## W2MoS5Se, sheet
PBEsol results
remark: doubtful: it includes the strain energy of another functional's geometry
formation enthalpy: -0.87 eV per atom

## Nb2GeAs [P63/mmc]
LDA results
remark: doubtful: it includes the strain energy of another functional's geometry
formation enthalpy: -0.41 eV per atom

## WReS2Se2, sheet
PET-OMat-S (machine-learned potential) results
formation enthalpy: -0.48 eV per atom

## TiSi2 (titanium disilicide) [Immm]
PBE results
formation enthalpy: -0.36 eV per atom
lab value: TiSi2 (Fddd): formation enthalpy = -160 kJ/mol, or -0.554 eV/atom (mass spectrometry)

## MgIn3 [I4/mmm]
PBE results
formation enthalpy: -0.04 eV per atom

## Ti5CN4 [C2/m]
MACE-MPA-0 (machine-learned potential) results
formation enthalpy: -1.63 eV per atom

## AgNi2BiO4 [C2/m]
PBE+U results
formation enthalpy: -0.97 eV per atom

## Bi2IBr [Cm]
PBE+D3 results
formation enthalpy: -0.70 eV per atom

## chalcopyrite copper aluminum disulfide [I-42d]
PET-OMAD-S+D3(BJ) (machine-learned potential) results
formation enthalpy: -0.88 eV per atom

## LiNiSi4 [I4/mcm]
PBE results
formation enthalpy: -0.09 eV per atom

## CoNiC2O6 [R-3]
PBE results
formation enthalpy: -1.14 eV per atom

## AgH2OCl [Cmcm]
MACE-MPA-0+D3(BJ) (machine-learned potential) results
formation enthalpy: -0.90 eV per atom